Calculated properties

LDA run on cesium dibromoiodide (R-3m), (10-10)-oriented surface, 14.8 Å thick finished: computed E_g^dir = 1.781 eV
PBEsol run on Pd4Ag5 (I4/mmm), (001) surface, 7.9 Å film finished: work function Φ = 4.85 eV
MS1 run on LaOs2GaCuC (P4mm) finished: computed band gap = 0.00 eV
ωB97X run on K6CuSi2O8 (P-1), S substituting for O (site 3 of 4), 6.25% S finished: computed largest energy gap near the Fermi level = 7.850 eV, computed HOMO-LUMO gap = 7.850 eV, net spin magnetic moment per cell = 2 μB, maximum site-projected spin moment = 0.654 μB
r2SCAN run on potassium niobate (Pm) finished: a-axis lattice constant = 4.049 Å, lattice constant b = 3.967 Å, unit-cell edge length c = 4.051 Å; vs observed: KNbO3 (Pm): a = 4.05, b = 3.992, c = 4.021 Å (nanostructure, on the paper's own axes)
PBEsol run on AgCo2 (P-3m1) finished: ΔE_f = 0.24 eV per atom
r2SCAN run on Al3Au4 (I4/mmm), neutral C interstitial defect (C_i), 35 atoms/cell finished: displacement d_max of the most displaced host atom = 1.139 Å
HSE06 run on NaTaN2 (I-42d) finished: computed E_g^dir = 3.876 eV
MEAM (force field) run on Ni5FeMnCr (Immm) finished: B_0 = 179 GPa
HSE06 run on La4GeP2 (Cmcm), (110)-oriented surface, 8.1 Å thick finished: average DOS within approximately ±0.2 eV of the Fermi level = 0.647 states/eV per atom
HSE06 run on Ga2Pd4ScMg (R-3m), (10-10)-oriented surface, 6.4 Å thick finished: computed band gap = 0.00 eV
r2SCAN+D3(BJ)+SOC run on 1T-SnSe2 (P-3m1), Ir substituting for Sn, 1 in 9 (remark: doubtful: it includes the strain energy of another functional's geometry) finished: substitutional energy = 0.18 eV
TPSS run on Al6AsSb5 (C2), (100)-oriented surface, 12.9 Å thick finished: computed band gap = 0.77 eV
HSE06 run on Ag5La (P6/mmm), Mg incorporated on the Ag sublattice (Mg_Ag) (6-fold site), substituted fraction x = 1/30 finished: average DOS within approximately ±0.4 eV of the Fermi level = 0.502 states/eV per atom
r2SCAN run on Pd2Sc3 (P4/mbm) finished: cell volume per atom = 19.9 A^3/atom
r2SCAN run on GaOsNbMg (F-43m), Ca incorporated on the Mg sublattice (Ca_Mg), substituted fraction x = 1/8 finished: a-axis lattice constant = 6.298 Å, average distance from the dopant site to its 8 nearest neighbors = 2.772 Å, relative variation of the volume per atom = 1.230 %
MACE-MPA-0 (machine-learned potential) run on Fe2V5Nb (I4/mmm) finished: B_0 = 214 GPa
r2SCAN+rVV10 run on GeBiSbTe4 (Pm), sheet, 2 layers finished: mean distance to the closest neighbouring atom = 2.951 Å, thickness d from the bottommost to the topmost atom = 25.50 Å, mean interlayer distance = 14.28 Å
HSE06 run on Ni8Co4Mn (C2/m), (100)-oriented surface, 11.7 Å thick finished: computed band gap = 0.00 eV
rev-vdW-DF2 run on W2S3Se (Cm), sheet, 1 layer finished: mean distance to the closest neighbouring atom = 2.434 Å, thickness d from the bottommost to the topmost atom = 3.312 Å, a-axis lattice constant = 3.201 Å, lattice constant b = 5.538 Å
r2SCAN+rVV10 run on Cu4Y4O4SeS3 (I4mm) finished: direction-averaged hole mass m_h (harmonic mean) = 0.828 m₀
B3PW91 run on WSSe (Pnnm) finished: 50th-percentile optical transition energy = 5.665 eV
r2SCAN run on Cu2NiTi (P2_1/m), (010)-oriented surface, 3.8 Å thick finished: computed band gap = 0.00 eV
r2SCAN run on Pd2Sr2Ba (Cmc2_1), (100)-oriented surface, 6.7 Å thick finished: computed band gap = 0.00 eV
HSE06 run on Cu3K3As2 (R-3m), neutral Cu monovacancy (V_Cu), 32 atoms/cell finished: computed largest energy gap near the Fermi level = 1.306 eV, computed HOMO-LUMO gap = 0.000 eV
SevenNet-0 (machine-learned potential) run on MnCr5Ta6 (Immm) finished: VRH shear modulus G = 24.69 GPa, modulus of elasticity (Hill average) = 71.65 GPa, VRH Poisson's ratio = 0.451, v_L (polycrystal) = 4.583 km s⁻¹, polycrystalline transverse sound velocity = 1.368 km s⁻¹, Debye temperature derived from elastic moduli = 189.5 K
r2SCAN run on Co2FeHf3 (P-3m1) finished: a-axis lattice constant = 4.468 Å, unit-cell edge length c = 10.95 Å
PET-OMat-S+D3(BJ) (machine-learned potential) run on CuBaAs (I4_1md) finished: cell volume per atom = 24.3 A^3/atom
HSE12s run on cesium strontium chloride (P4/mbm), (100)-oriented surface, 15.5 Å thick (remark: doubtful: it includes the strain energy of another functional's geometry) finished: specific surface energy = 0.23 J/m2
PBEsol+DMFT run on Ga2Co2Y (I4/mmm) finished: largest persistent d-electron local moment in the paramagnet = 0.143 μB, largest unscreened (instantaneous) d-shell local moment = 1.433 μB, m*/m_band = 1.305
PBEsol+DMFT run on Cu3Au-type Ir3Ti, W incorporated on the Ir sublattice (W_Ir), doped with 16.7% tungsten finished: largest persistent d-electron local moment in the paramagnet = 0.075 μB, largest unscreened (instantaneous) d-shell local moment = 1.575 μB
HISS run on Cu2RuY8 (C2/m), (100)-oriented surface, 8.1 Å thick finished: average DOS within approximately ±0.2 eV of the Fermi level = 0.730 states/eV per atom